Computed values

| compound | space group | functional | remark | V/N [A^3/atom] | lab value |
|---|---|---|---|---|---|
| CaPdZnGa | #160 | SevenNet-0 (machine-learned potential) | - | 21 | - |
| Cu5CoPt2Ni6 | #8 | DFT (r2SCAN) | doubtful | 12 | - |
| BaAu2SnS4 | #23 | DFT (PBEsol) | - | 25 | - |
| Cu2HgSnSe3Te | Cm | SevenNet-0 (machine-learned potential) | - | 27 | - |
| KNa2Au3C6 | C2/m | PET-OMat-S (machine-learned potential) | - | 21 | - |
| Ba2Cu2PAs | #38 | PET-MAD-S 1.6 (machine-learned potential) | - | 24 | - |
| CuGeO3 | P21/c | DFT (r2SCAN) | - | 10 | CuGeO3 (Pmma): volume = 11.95 Å³/atom (diffraction) |
| Ti6TeSe | #200 | DFT (r2SCAN) | - | 17 | - |
| HgMg2SeSTe | Cm | PET-OMat-S (machine-learned potential) | - | 29 | - |
| Ag2TlInS4 | #82 | DFT (PBEsol) | - | 24 | - |
| Y2Si2O7 | P43212 | DFT (r2SCAN) | - | 12 | Y2Si2O7 (C2/m): volume = 12.92 Å³/atom (280 K, diffraction) |
| Sr2Ca6Si3Ge | #6 | DFT (r2SCAN) | - | 29 | - |
| BaSr3Pd2Au | #160 | DFT (PBEsol) | - | 30 | - |
| MgZrPtAg | #216 | EAM (force field) | - | 19 | - |
| strontium hydride fluoride | #129 | DFT (r2SCAN) | - | 16 | - |
| TaPt5 | C2/m | DFT (PBEsol) | - | 15 | - |
| ZrTa2Si2 | #127 | MACE-MPA-0 (machine-learned potential) | - | 16 | - |
| Co2AuSn4 | #166 | DFT (PBEsol) | - | 19 | - |
| TaCoGe | #215 | DFT (r2SCAN) | - | 16 | - |
| KScTeS | #12 | DFT (PBEsol) | - | 27 | - |
| In4PbGe3Te4 | #6 | rVV10 | - | 34 | - |
| Si7C | #121 | r2SCAN+rVV10 | - | 17 | - |
| RaCaScSbO6 | F-43m | revTPSS | - | 14 | - |
| La6AsS5 | C2/m | PET-OMat-S (machine-learned potential) | - | 26 | - |
| Ga3NPSb | #156 | DFT (r2SCAN) | - | 20 | - |
| indium orthoarsenate | #141 | DFT (r2SCAN) | - | 12 | - |
| Na2AlGaP2H2 | Cm | DFT (PBEsol) | - | 17 | - |
| ZrTiN2H2 | P4mm | DFT (r2SCAN) | - | 11 | - |
| K2NH5 | #8 | B3PW91 | - | 17 | - |
| Mg3La2Pd2 | #12 | DFT (PBEsol) | - | 23 | - |
| YNi2Zn4 | #139 | DFT (PBEsol) | - | 14 | - |
| Au3In2Sn | #11 | DFT (PBEsol) | - | 21 | - |